Computed values

Compound & Space group & System & Method & Remark & Result & experimental value \\
\hline
ordered In$_{0.5}$Ga$_{0.5}$Te & I4/mcm & - & r2SCAN meta-GGA & - & volume 30.7 Å^3/atom & - \\
MgAg2SiTe4 & I-4 & - & DFT (PBEsol) & doubtful: two programs disagree under PBEsol & Tr(κ$_{L}$)/3 at 300 K 1.124 W/(m·K); c-axis phonon thermal conductivity κ$_{ph}$ at T = 300 K 1.103 W/(m·K); Tr(κ$_{L}$)/3 at 300 K with zero isotopic mass variance 1.134 W/(m·K) & - \\
Al2Sn2Se3S & Fmm2 & -4.5% uniaxial strain along [010], other dimensions held & DFT (PBEsol) & - & softest optical mode frequency at q = 0 (negative if unstable) 47.97 1/cm & - \\
Cs3KAu2AsP & Pm & +2% biaxial strain in the (001) plane & DD-r²SCANH & - & computed smallest valence-to-conduction band gap at the same k-point 1.905 eV & - \\
MgHg4STe4 & I-4m2 & +1.5% biaxial strain in the (001) plane & DFT (PBEsol) & - & volume 32.5 Å^3/atom & - \\
ZnZr$_{5}$ & P$\bar{6}$2m & - & r²SCAN+rVV10 & - & density of states within about 0.2 eV of the Fermi energy 0.848 states/eV per atom & - \\
LuNbS4 & C2/c & - & HSE06 hybrid DFT & - & formation enthalpy -1.41 eV per atom & - \\
VZnAgO$_{4}$ & I$\bar{4}$ & biaxially strained by -0.8% in the (100) plane & DFT (PBEsol) & without LO-TO splitting & maximum zone-center phonon frequency (no LO-TO splitting) 829 1/cm & - \\
TiMo7 & P4/mmm & -1% biaxial strain in the (001) plane & r2SCAN meta-GGA & - & strain component in the direction normal to (001) 0.688 % & - \\
Ta5VC6 & P-3m1 & - & DFT (PBEsol) & - & computed energy gap 0.00 eV & - \\
PbCa$_{2}$ & Fm$\bar{3}$m & - & DFT (PBEsol) & - & computed smallest valence-to-conduction band gap at the same k-point 0.680 eV & PbCa2 (Pnma): band gap = 0.46 eV (temperature dependence of resistivity) \\
ordered Pt$_{3}$Si$_{0.5}$Ge$_{1.5}$ & C2/m & under uniaxial strain of +1.6% in the [100] direction & r2SCAN meta-GGA & - & unit-cell parameter a 12.50 Å; lattice parameter b 3.351 Å; length of lattice vector c 7.596 Å; volumetric mass density 14.79 g cm⁻³; mean distance to the closest neighbouring atom 2.550 Å; min. Ge–1NN distance 2.550 Å & - \\
ordered Cs$_{0.5}$Rb$_{0.5}$PbI$_{3}$ & Pmn2$_{1}$ & - & DFT-LDA & - & computed energy gap 2.22 eV & - \\
ZrYAs$_{2}$ & R$\bar{3}$m & - & DFT (PBEsol) & - & Debye temperature derived from elastic moduli 371.3 K & - \\
Zn2SnSe4 & I-4 & - & r2SCAN meta-GGA & - & computed energy gap 1.26 eV & - \\
Bi$_{3}$SbSe$_{6}$ & R3m & - & optB88-vdW & without LO-TO splitting & maximum zone-center phonon frequency (no LO-TO splitting) 185 1/cm & - \\
Ti$_{2}$ZrSe$_{6}$ & R$\bar{3}$ & biaxially strained by +4.5% in the (0001) plane & r²SCAN+D3(BJ) & - & volume 24.6 Å^3/atom & - \\
InGaSSe2 & R3m & - & r²SCAN+D3(BJ) & - & effective mass of electrons 0.15 m_e & - \\
Pt$_{6}$MoMg & P4/mmm & - & PET-OMAD-S (machine-learned potential) & - & G$_{H}$ 97.53 GPa; Young's modulus (Voigt–Reuss–Hill average) 256.3 GPa; C$_{11}$ 330.9 GPa; C$_{12}$ 179.7 GPa; C$_{13}$ 182.2 GPa; C$_{33}$ 316.9 GPa & - \\
SnLiBa & P6$_{3}$/mmc & - & HSE06 hybrid DFT & - & computed energy gap 0.00 eV & - \\
Ruddlesden-Popper Fe$_{2}$Sr$_{3}$O$_{6}$ & - & shear strain of +1.5% between the [001] and [110] directions & rigid-ion Morse (force field) & not the ground state & softest optical mode frequency at q = 0 (negative if unstable) 72.72 1/cm & - \\
HgCuAgSiSe$_{4}$ & I$\bar{4}$ & - & HSE06 hybrid DFT & - & effective mass of electrons 0.11 m_e & - \\
ordered Rb$_{0.5}$K$_{0.5}$H & R3m & - & DFT (PBEsol) & - & bulk modulus K 13 GPa & - \\
SnNa$_{2}$TeO$_{6}$ & R3 & - & DFT (PBEsol) & - & C$_{33}$ 83.32 GPa; C$_{44}$ 20.20 GPa; isotropic Poisson ratio (VRH) 0.294; polycrystalline longitudinal sound velocity 4.963 km s⁻¹; transverse acoustic velocity v$_{T}$ in polycrystalline form 2.681 km s⁻¹; Debye temperature derived from elastic moduli 377.1 K & - \\
Ca$_{3}$SSe$_{2}$ & P$\bar{3}$m1 & at p = 2 GPa & MS2 & - & computed smallest valence-to-conduction band gap at the same k-point 3.336 eV & - \\
Co3Cu & P4/mmm & - & r2SCAN meta-GGA & - & volumetric mass density 9.058 g cm⁻³; mean distance to the closest neighbouring atom 2.466 Å; unit-cell parameter a 2.491 Å; length of lattice vector c 7.099 Å; mean distance between the cobalt site and the 12 closest atoms 2.488 Å & - \\
HgNa$_{2}$Te$_{2}$ & P2$_{1}$/m & - & HSE06 hybrid DFT & - & formation enthalpy -0.54 eV per atom & - \\
AlY$_{2}$Mg & Fm$\bar{3}$m & - & rSCAN & - & density of states within about 0.2 eV of the Fermi energy 0.535 states/eV per atom; Fermi velocity averaged over the Fermi surface 3.947 10⁵ m/s & - \\
Al$_{2}$GaIn$_{3}$P$_{6}$ & P$\bar{4}$m2 & - & DFT (PBEsol) & - & C$_{13}$ 58.68 GPa; C$_{33}$ 109.1 GPa; C$_{44}$ 50.37 GPa; isotropic Poisson ratio (VRH) 0.282; empirically estimated Vickers hardness 5.851 GPa; polycrystalline longitudinal sound velocity 5.661 km s⁻¹ & - \\
GaPtRuGe & F$\bar{4}$3m & - & DFT (PBEsol) & - & volume 14.2 Å^3/atom & - \\
AgKC$_{2}$ & P4/mmm & biaxially strained by -0.75% in the (110) plane & HSE06 hybrid DFT & - & computed energy gap 3.38 eV & - \\
Zn$_{2}$La$_{3}$Sr & P4/mmm & - & PET-OMAD-S (machine-learned potential) & - & C$_{44}$ 18.83 GPa; isotropic Poisson ratio (VRH) 0.296; polycrystalline longitudinal sound velocity 2.833 km s⁻¹; transverse acoustic velocity v$_{T}$ in polycrystalline form 1.524 km s⁻¹; Debye temperature derived from elastic moduli 161.6 K & - \\